DFT results

MoSeTe [P-6m2], -2% biaxial strain in the (0001) plane; LDA (remark: without LO-TO splitting); highest optical phonon frequency at Γ: 344 cm⁻¹
SnZnTe2, two-dimensional crystal, biaxial in-plane strain ε = -1.5%; PBEsol (remark: without LO-TO splitting); highest optical phonon frequency at Γ: 220 cm⁻¹
rock-salt ScS [Fm-3m], -1.5% biaxial strain in the (110) plane; PET-OMAD-S (machine-learned potential) (remark: without LO-TO splitting); highest optical phonon frequency at Γ: 363 cm⁻¹
hcp Cu [P63/mmc], +3% equibiaxial strain in (11-20), other strain components zero; MACE-MPA-0 (machine-learned potential) (remark: without LO-TO splitting); highest optical phonon frequency at Γ: 198 cm⁻¹
half-Heusler TiPtGe; PBEsol (remark: without LO-TO splitting); highest optical phonon frequency at Γ: 249 cm⁻¹
PtNi3Ge4 [Pm]; PET-OMat-S (machine-learned potential) (remark: without LO-TO splitting); highest optical phonon frequency at Γ: 266 cm⁻¹
C3Si [P-4m2], biaxial ε∥ = +2%, (001) plane; RPBE (remark: without LO-TO splitting); highest optical phonon frequency at Γ: 1004 cm⁻¹
Ba3Zr2SnO9 [P4/mmm]; rigid-ion Morse (force field) (remark: without LO-TO splitting); highest optical phonon frequency at Γ: 835 cm⁻¹
zinc-blende GaN [F-43m], uniaxial [001] strain of +2.4%, laterally clamped; PBE (remark: without LO-TO splitting); highest optical phonon frequency at Γ: 497 cm⁻¹ [measured: unstrained GaN (F-43m): highest zone-centre phonon = 552 cm⁻¹]
GaAlPSb [Pmm2]; PBEsol (remark: without LO-TO splitting); highest optical phonon frequency at Γ: 396 cm⁻¹
NaBi [P4/mmm], at 1 GPa; PBEsol (remark: without LO-TO splitting); highest optical phonon frequency at Γ: 173 cm⁻¹
Mg2Cd2Se3Te [P3m1], +3.6% biaxial strain in the (0001) plane; PBE (remark: without LO-TO splitting); highest optical phonon frequency at Γ: 284 cm⁻¹
CdZn2SSe2 [P3m1]; PBEsol (remark: without LO-TO splitting); highest optical phonon frequency at Γ: 310 cm⁻¹
Ba4TeSe3 [Pm-3m]; PBE (remark: without LO-TO splitting); highest optical phonon frequency at Γ: 126 cm⁻¹
CdS [P63mc], constrained to the CdSe lattice; PET-MAD-S 1.6 (machine-learned potential) (remark: without LO-TO splitting); highest optical phonon frequency at Γ: 245 cm⁻¹ [measured: CdS (F-43m): highest zone-centre phonon = 246 cm⁻¹ (film, 4.1 nm, 100 K, in situ resonant Raman)]
rock-salt ThC [Fm-3m]; MACE-MPA-0 (machine-learned potential) (remark: without LO-TO splitting); highest optical phonon frequency at Γ: 71 cm⁻¹
MgGe2TeO6 [Fm-3m]; PBE (remark: without LO-TO splitting); highest optical phonon frequency at Γ: 810 cm⁻¹
MgPb2Zn3Se6 [P31m]; PET-OMat-S+D3(BJ) (machine-learned potential) (remark: without LO-TO splitting); highest optical phonon frequency at Γ: 287 cm⁻¹
InAlSn4P2 [P-6m2]; SevenNet-0 (machine-learned potential) (remark: without LO-TO splitting); highest optical phonon frequency at Γ: 195 cm⁻¹
Heusler MnAu2Al; PBEsol (remark: without LO-TO splitting); highest optical phonon frequency at Γ: 220 cm⁻¹
LiAlSn2O6 [R3]; PBEsol (remark: without LO-TO splitting); highest optical phonon frequency at Γ: 679 cm⁻¹
RuNiAl2 [P4/mmm], uniaxial [001] strain of +1.6%, laterally clamped; RPBE (remark: without LO-TO splitting); highest optical phonon frequency at Γ: 347 cm⁻¹
WMo3Se8 [P-6m2], under +3% shear between [0001] and [11-20]; PBE+D3(BJ) (remark: without LO-TO splitting); highest optical phonon frequency at Γ: 350 cm⁻¹
cubic ScN; PBEsol (remark: without LO-TO splitting); highest optical phonon frequency at Γ: 305 cm⁻¹ [measured: ScN (Fm-3m): highest zone-centre phonon = 340.7 cm⁻¹ (film, spectroscopic ellipsometry)]
cubic antiperovskite Ba3NSb [Pm-3m]; LDA (remark: without LO-TO splitting); highest optical phonon frequency at Γ: 119 cm⁻¹
LiYTe2 [R3m]; r²SCAN (remark: without LO-TO splitting); highest optical phonon frequency at Γ: 274 cm⁻¹
HfTiO4 [P-4m2]; PBE (remark: without LO-TO splitting); highest optical phonon frequency at Γ: 680 cm⁻¹
AsGaAlP3 [Imm2]; PET-MAD-S 1.6 (machine-learned potential) (remark: without LO-TO splitting); highest optical phonon frequency at Γ: 412 cm⁻¹
GeSi2 [Imm2], at 0.5 gigapascals; r²SCAN (remark: without LO-TO splitting); highest optical phonon frequency at Γ: 490 cm⁻¹
3R-MoS2 [R3m], -3% biaxial strain in the (0001) plane; PBE+D3(BJ) (remark: without LO-TO splitting); highest optical phonon frequency at Γ: 475 cm⁻¹ [measured: unstrained MoS2 (P63/mmc): highest zone-centre phonon = 470 cm⁻¹ (300 K, infrared reflectivity)]
BaTiO2Te [I4mm]; MACE-MPA-0 (machine-learned potential) (remark: without LO-TO splitting); highest optical phonon frequency at Γ: 437 cm⁻¹
hexagonal TiB2; PBEsol (remark: without LO-TO splitting); highest optical phonon frequency at Γ: 903 cm⁻¹